When SrZrO2Te [P4/mmm] is calculated with MACE-MPA-0 (machine-learned potential), the average volume per atom is 21.5 A^3/atom.
When wurtzite cadmium selenide [P6_3mc] is calculated with rev-vdW-DF2, the average volume per atom is 29.8 A^3/atom. Experimentally, it has a volume of 28.05 Å³/atom (diffraction).
We ran PBE on ordered CdTe0.75Se0.25 [P-43m] and found that its average volume per atom is 34.6 A^3/atom.
We ran optB88-vdW on PbSnSi4Ge6 [Pm] ((010) in-plane biaxial strain of -3%) and found that its average volume per atom is 24.4 A^3/atom.
We ran PET-OMat-S (machine-learned potential) on TaZrCN [R3m] ((0001) in-plane biaxial strain of +1.5%) and found that its average volume per atom is 12.0 A^3/atom.
When ordered GaP0.5Sb0.5 [R3m] (external pressure of 8 GPa) is calculated with PBEsol, the average volume per atom is 21.9 A^3/atom.
When AuHf2 [I4/mmm] (-2.25% strain applied along the [100] axis) is calculated with PBEsol, the average volume per atom is 19.8 A^3/atom. Measurements on unstrained AuHf2 (I4/mmm) find a volume of 20.19 Å³/atom (diffraction).
When TaTiSiGe [Pmm2] is calculated with PBEsol, the average volume per atom is 15.5 A^3/atom.
When manganese bromide (MnBr2) [C2/m] is calculated with LDA, the average volume per atom is 24.5 A^3/atom.
When GaIn2ScO6 [R3] ((10-10) in-plane biaxial strain of +1.5%) is calculated with PBEsol, the average volume per atom is 11.9 A^3/atom.
We ran PBEsol on Ga2In4P3As3 [Cm] (-1% strain applied along the [001] axis) and found that its average volume per atom is 24.8 A^3/atom.
When NbTaK2S6 [P4/mmm] is calculated with PBE, the average volume per atom is 23.1 A^3/atom.
When NbTiCrN3 [P3m1] ((11-20) in-plane biaxial strain of +1%) is calculated with PBEsol, the average volume per atom is 9.5 A^3/atom.
When In2Sc5N7 [Immm] (-1.6% strain applied along the [100] axis) is calculated with PBEsol, the average volume per atom is 11.5 A^3/atom.
We ran PBE on AgRu2Ta [Fm-3m] and found that its average volume per atom is 15.7 A^3/atom.
When Nb3Ti2N5 [C2/m] (+1% strain applied along the [100] axis) is calculated with PET-MAD-S 1.6 (machine-learned potential), the average volume per atom is 10.3 A^3/atom.
When CoHgO2 [Pna2_1] is calculated with PBE+U, the average volume per atom is 15.0 A^3/atom.
We ran rev-vdW-DF2 on CdZnGeO3 [P4mm] and found that its average volume per atom is 14.7 A^3/atom.
When Ga2NP [Cm] (+0.5% strain applied along the [001] axis) is calculated with PBE+D3(BJ), the average volume per atom is 15.7 A^3/atom.
When CuCo [P-6m2] (-1.6% strain applied along the [11-20] axis) is calculated with MEAM (force field), the average volume per atom is 11.6 A^3/atom.
When BiSn2Br [Amm2] (external pressure of 1.5 GPa) is calculated with LDA (remark: doubtful: it relaxed to a cell whose proportions differ from the given one's by over 8%), the average volume per atom is 27.5 A^3/atom.
When InGaNAs [R3m] is calculated with SevenNet-0 (machine-learned potential), the average volume per atom is 19.7 A^3/atom.
When Al2GaB3N6 [Cm] (-1.5% strain applied along the [100] axis) is calculated with SevenNet-0+D3(BJ) (machine-learned potential), the average volume per atom is 8.2 A^3/atom.
When Cs2Ge2Cl3Br3 [Cm] ((001) in-plane biaxial strain of -1.2%) is calculated with LDA, the average volume per atom is 29.0 A^3/atom.
When LiAuTe [P63/mmc] is calculated with BLYP (remark: doubtful: it relaxed to a cell whose proportions differ from the given one's by over 8%), the average volume per atom is 27.0 A^3/atom.
When SnSi2O6 [C2] is calculated with LDA, the average volume per atom is 13.4 A^3/atom.
We ran GFN1-xTB (tight binding) on Al4PAs3 [Cm] (-0.75% biaxial strain in the (001) plane) and found that its average volume per atom is 21.4 A^3/atom.
We ran LAK on titania (TiO2) [P4_2/nmc] (external pressure of 16 GPa) and found that its average volume per atom is 9.3 A^3/atom. When TiO2 (P42/mnm) at ambient pressure is measured, the volume is 10.41 Å³/atom (diffraction).
We ran SevenNet-0+D3(BJ) (machine-learned potential) on Sn2GeSiO8 [Pm] ((001) in-plane biaxial strain of -1.5%) and found that its average volume per atom is 10.4 A^3/atom.
When MnCo6 [Cmcm] is calculated with PBEsol (remark: doubtful), the average volume per atom is 10.6 A^3/atom.
We ran PET-OMat-S+D3(BJ) (machine-learned potential) on Al3Y2BN6 [Cm] (external pressure of 3 GPa) and found that its average volume per atom is 11.8 A^3/atom.
When Cu2PtCo [P2/m] is calculated with PBE, the average volume per atom is 12.9 A^3/atom.